Simulation summary

According to r2SCAN, CsLuHfO4 (P21/m) has an enthalpy of formation of -3.33 eV/atom.

At the r2SCAN level, LaLiS2 (R-3m, #166) shows a magnetic moment per atom of 0.00 μB per atom.

At the rev-vdW-DF2 level, gamma-lithium metaborate shows a crystallographic density Dx of 2.86 g/cm^3 and a formation energy with respect to competing phases of -31 meV atom⁻¹. In the lab, LiBO2 (P21/c) shows a density of 2.18 g/cm³.

According to r2SCAN, CoGeLi2O4 (Pmn2_1, #31) has a calculated E_gap of 2.07 eV.

At the r2SCAN level, B2Fe2Y (I4/mmm, #139) shows an enthalpy of formation of -0.34 eV/atom.

At the r2SCAN level, double perovskite O6ScSr2Ta (P2_1/c, #14) shows a high-frequency dielectric constant ε∞ (r2SCAN) of 4.29.

According to r2SCAN, K2PtCr9S16 (P-1) has a maximum local magnetic moment of 2.80 μ_B, a μ_0M_s of 0.00 T and a ferromagnetic stabilization energy relative to the lowest competing magnetic order of -12.3 meV per magnetic atom.

At the r2SCAN level, PSU (Imma, #74) (remark: the magnetic order is undecided) shows a maximum local magnetic moment of 2.34 μ_B, a μ_0M_s of 0.50 T, an absolute value of the spin polarization at EF of 76 % and a ferromagnetic stabilization energy relative to the lowest competing magnetic order of 2 meV per magnetic atom. When PSU (P4/nmm) is measured, the saturation moment per atom is 0.3433 μB (single crystal, 20 K, vibrating-sample magnetometry). When PSU (ZrSiS type, P4/nmm) is measured, the ordered moment is 1.6 μB (for U).

According to r2SCAN, tricalcium diantimonide (I-43d, #220) has a magnetic moment per atom of 0.00 μB per atom.

According to r2SCAN, K2IBr3 (R-3m) has a magnetic moment per atom of 0.00 μB per atom.

At the PBE level, Bi2Cs2Pt (Cmcm, #63) shows a magnetic moment per atom of 0.00 μB per atom.

According to r2SCAN, CaSbO2Cl (P21/m) has a cell volume per atom of 19.1 A^3/atom.

According to HSE06 with spin-orbit coupling, AlCs2H3 (P6_3mc, #186) has a calculated E_gap of 2.20 eV.

According to r2SCAN, AsCrFe2 (Cmcm, #63) has a cell volume per atom of 13.8 A^3/atom.

According to r2SCAN+U, MnReCl6 (C2) has a magnetic moment per atom of 0.00 μB per atom.

At the r2SCAN level, Au2InMn (Fm-3m, #225) shows a crystallographic density Dx of 13.00 g/cm^3, a formation energy with respect to competing phases of 68 meV atom⁻¹, a cohesive energy (E_coh) of 3.37 eV/atom and a DOS at the Fermi level of 0.36 per eV per atom.

According to HSEsol, Cl5K2Pt (P4/mmm, #123) has a calculated minimum direct energy gap of 0.89 eV, a calculated Eg (with SOC) of 0.69 eV, a crystallographic density Dx of 3.26 g/cm^3 and a formation energy with respect to competing phases of 46 meV atom⁻¹.

At the r2SCAN level, C2EuO6Sr (R3m, #160) (remark: the magnetic order is undecided) shows a maximum local magnetic moment of 6.78 μ_B, a μ_0M_s of 0.64 T and a ferromagnetic stabilization energy relative to the lowest competing magnetic order of 1 meV per magnetic atom.

At the HSEsol level, gallium orthotantalate (Pc, #7) shows a calculated E_gap of 4.89 eV. When GaTaO4 (P2/c) is measured, the band gap is 4.61 eV (powder, diffuse reflectance).

At the r2SCAN level, RhAsS (Pca21) shows an enthalpy of formation of -0.74 eV/atom.

According to r2SCAN+rVV10, Ag2AsAuS4 (Pmn2_1, #31) has a shear modulus G of 15 GPa and a Young's modulus (Y) of 41 GPa.

According to r2SCAN, CrNbW8 (P4/mmm, #123) has a crystallographic density Dx of 17.13 g/cm^3, a formation energy with respect to competing phases of 61 meV atom⁻¹, a cohesive energy (E_coh) of 7.33 eV/atom and a DOS at the Fermi level of 0.45 per eV per atom.

According to r2SCAN, Be2H9Nb (P-6, #174) has an enthalpy of formation of -0.01 eV/atom.

According to HSE06, Be2Se3Zn (Cmc2_1, #36) has a calculated E_gap of 3.96 eV.

At the r2SCAN level, Mo5Ge3 (I4/mcm) shows a shear modulus G of 106 GPa and a Young's modulus (Y) of 277 GPa.

According to r2SCAN, Ag3BCl6 (C2/m, #12) has a crystallographic density Dx of 3.69 g/cm^3, a formation energy with respect to competing phases of 28 meV atom⁻¹ and a cohesive energy (E_coh) of 3.06 eV/atom.

At the r2SCAN+U level, As2Fe2O7 (C2, #5) shows a cell volume per atom of 12.2 A^3/atom.

At the r2SCAN+rVV10 level, KNaS (P-43m, #215) shows a magnetic moment per atom of 0.00 μB per atom.

According to vdW-DF-cx, palladium(IV) oxide (P-3m1, #164) has a cell volume per atom of 11.5 A^3/atom.

According to PBE, MgSO4·H2O (C2/c) has a cell volume per atom of 10.4 A^3/atom. Experiment gives it a volume of 9.88 Å³/atom (diffraction).

According to r2SCAN, Eu2HClF2 (P-3m1) has a calculated minimum direct energy gap of 1.00 eV.

At the r2SCAN level, CaO3(BrO3) (Cc) (remark: the magnetic order is undecided) shows a maximum local magnetic moment of 0.30 μ_B, a μ_0M_s of 0.00 T and a ferromagnetic stabilization energy relative to the lowest competing magnetic order of 0.0 meV per magnetic atom.